crystal & symmetry & system & theory & cell volume per atom [A^3/atom] & experimental value \\
\hline
tetragonal strontium mercury germanide Sr2HgGe & I4/mmm & - & SCAN & 29.3 & - \\
orthorhombic CsTlInNbTe4 & I222 & - & AM05 & 39.2 & - \\
rhombohedral LaAsO3 & R3m & - & GGA-PBEsol & 20.1 & - \\
AlB3P2As2 & P3m1 & -2% biaxial strain in the (0001) plane & PET-OMat-S (machine-learned potential) & 14.2 & - \\
rhombohedral cadmium mercury selenide Cd3Hg2Se5 & R3m & -0.5% biaxial strain in the (10-10) plane & r²SCAN & 29.0 & - \\
alpha-B & R-3m & +1.5% uniaxial strain along [11-20] & PET-OMAD-S (machine-learned potential) & 7.3 & unstrained B (R-3m): volume = 7.32 Å³/atom (diffraction) \\
SrCoO6I & P312 & - & HSE & 13.1 & - \\
tetragonal SrMoIr intermetallic & P4/nmm & - & PET-OMAD-S (machine-learned potential) & 23.4 & - \\
tetragonal silver indium gallium telluride Ag2InGaTe4 & I-4 & at 2 GPa & r²SCAN & 31.1 & - \\
tetragonal ScCu2Ga intermetallic & P4/mmm & - & TM & 14.8 & ScCu2Ga (Fm-3m): volume = 14.59 Å³/atom (diffraction) \\
hexagonal Sc2TeS & P63/mmc & -3.6% biaxial strain in the (0001) plane & OFR2 & 19.7 & - \\
L21 TiFe2Sn & - & - & SCAN & 13.4 & volume = 13.96 Å³/atom (diffraction) \\